DFT results

r²SCAN run on KSbP2S6 (P21) finished: cell volume per atom = 25.7 Å³/atom; vs expt.: volume = 24.63 Å³/atom (293 K, diffraction)
r²SCAN run on InAgS2 (R-3m) finished: cell volume per atom = 19.9 Å³/atom; vs expt.: volume = 19.76 Å³/atom (diffraction)